Task: estimate the HSE06+BSE result for SnHfO₄ [C2/c].
Answer: refractive index at 589 nm with excitons 2.198

Task: estimate the G0W0+BSE result for ZnMg₂O₃ [P6̄m2] (under biaxial strain of -1% in the (0001) plane).
Answer: refractive index at 589 nm with excitons 1.835

Q: What does G0W0+BSE give for AlBa₂AsO₆ [Fm3̄m]?
A: The refractive index at 589 nm with excitons is 2.119.

Task: estimate the HSE06+BSE result for rhombohedral LaAlO3 [R-3c].
Answer: refractive index at 589 nm with excitons 2.152
Experimentally, it has a refractive index of 2 (at 1240 nm, spectroscopic ellipsometry).

Task: estimate the HSE06+BSE result for TlY₂CsSe₄ [P6̄m2] (+1% strain applied along the [0001] axis).
Answer: refractive index at 589 nm with excitons 2.815

Task: estimate the G0W0+BSE result for Mg₃BeSe₄ [I4̄2m] (fixed BeMg₃S₄ cell).
Answer: refractive index at 589 nm with excitons 2.332

Task: estimate the HSE06+BSE result for Y2O2BrI [P4mm] (+2.25% shear strain between [110] and [001]).
Answer: refractive index at 589 nm with excitons 2.278

Q: What does G0W0+BSE give for cubic aluminum nitride [F4̄3m]?
A: The refractive index at 589 nm with excitons is 2.178.
As measured, AlN (phase not stated) has a refractive index of 2.2 (visible light).